Computed values

Crystal, Symmetry, System, Method, Remark, Result, experiment
BiSbS3, -, sheet, LDA, -, ionization potential 6.01 eV, -
Mn₃Ru₄AgO₁₂, Im3̄, -, PBE+U, -, lattice constant a 7.573 Å, -
Cr2RuB2, Cmcm, -, PBE, -, volume 9.6 Å³ per atom, -
Ga₂AlNSb₂, I4̄m2, -, PET-MAD-S 1.6 (machine-learned potential), -, bulk modulus 68 GPa, -
Mn₃Ag₂Cu₅, P4/mmm, -0.8% biaxial strain in the (001) plane, LDA, -, net magnetic moment 1.05 μB per atom, -
beta-HgS, -, -, PET-OMat-S (machine-learned potential), without LO-TO splitting, highest zone-center phonon frequency 154 cm⁻¹, "HgS (F-43m): highest zone-centre phonon = 177 cm⁻¹ (film, optical spectra)"
Ni₃Cu₃Sn₂, R3m, at 4.5 GPa, LDA, -, density of states within about 0.2 eV of the Fermi level 0.437 states/eV per atom, -
GeSiO4, Cmmm, -, PBEsol, without LO-TO splitting, highest zone-center phonon frequency 871 cm⁻¹, -
W₂TeO₉, Imma, Imma order with 67% unlike pairs, r²SCAN, doubtful, mean electron effective mass 0.59 electron masses, -
TiW₂NbO₈, Pmmm, -, PBE, -, density 7.731 g/cm³; mean distance to the nearest neighbour 1.990 Å; lattice constant a 2.831 Å; lattice constant b 6.894 Å; lattice constant c 7.005 Å; mean distance from the W site to its 6 nearest neighbours 2.019 Å, -
Bi₂Se, P3̄m1, +2.4% uniaxial strain along [11-20], PBE+D3(BJ), -, volume 30.5 Å³ per atom, -
K₂AgSb, Cmcm, -, PBE, -, volume 35.1 Å³ per atom, K2AgSb (C2221): volume = 33.97 Å³/atom (diffraction)
Hf2ZrO6, P-3m1, -, PBE, -, computed band gap 3.60 eV, -
Ge₃Si, P4̄m2, -, PBEsol, -, formation energy 0.01 eV per atom, -
LaYTa₂O₈, P2, +2% biaxial strain in the (010) plane, PBEsol, -, computed band gap 3.89 eV, -
TaNbMo3, Cm, +1% uniaxial strain along [010], PBEsol, -, lattice constant a 10.04 Å; lattice constant b 3.208 Å; lattice constant c 7.079 Å; density 11.51 g/cm³; mean distance to the nearest neighbour 2.739 Å; shortest distance from Ta to its first shell of neighbours 2.755 Å, -
Pb4SSeTe2, Pm, -, rev-vdW-DF2, -, mean distance from the Pb site to its first shell of neighbours 3.145 Å, -
TiFe6Si6, P6/mmm, -, PET-OMat-S (machine-learned potential), -, formation energy -0.46 eV per atom, -
Li₃VO₄, Pmn2₁, -, r²SCAN, -, computed smallest direct gap 4.384 eV, "optical gap = 3.87 eV (single crystal, UV-visible transmission edge)"
WTa₃Se₂Te₆, P3m1, -, rVV10, -, formation energy -0.26 eV per atom, -
HfTi, Pm3̄m, -, TPSS, doubtful: it includes the strain energy of another functional's geometry, formation energy 0.14 eV per atom, -
Ru3Co, R-3m, -, PBEsol, doubtful, net magnetic moment 0.30 μB per atom, -
L12 Ni₃Ge, -, on the lattice of Ni3Si, r²SCAN, -, net magnetic moment 0.02 μB per atom, -
greenockite (CdS), -, +6.75% shear strain between [0001] and [1-100], PBEsol, -, lowest optical phonon at the zone centre (negative if imaginary) 41.75 cm⁻¹, -
Li₂Hf₂O₅, P4/mmm, -, revTPSS, -, mean electron effective mass 0.49 electron masses, -
Ga8P3As5, P2, -, HSE06@PBE, -, computed smallest direct gap 1.758 eV, -
K2WAuF6, Fm-3m, -, PBE, "doubtful: a missing or small moment may come from starting with too little spin, or none", density of states within about 0.2 eV of the Fermi level 1.280 states/eV per atom, -
RbYCr₂O₆, P4/mmm, -1.2% uniaxial strain along [100], RPBE, -, density of states at the Fermi level 0.350 states/eV per atom; spin polarisation near the Fermi level 100 %; largest spin moment on one atom 1.905 μB, -
Al₃PAs₂, P3m1, -1% uniaxial strain along [11-20], PBE, -, mean transverse strain 0.243 %, -
NbTiSi₄, F222, at 2.5 GPa, PET-OMat-S (machine-learned potential), -, volume 14.3 Å³ per atom, -
NaFeMo₂O₈, C2/c, -, PBE+U, -, volume 15.6 Å³ per atom, -
TaWMo₂S₈, Pmm2, -0.8% uniaxial strain along [001], PBE+D3(BJ), -, lattice constant a 3.198 Å; lattice constant b 11.97 Å; lattice constant c 5.488 Å; density 6.425 g/cm³; mean distance to the nearest neighbour 2.408 Å; shortest distance from S to its first shell of neighbours 2.400 Å, -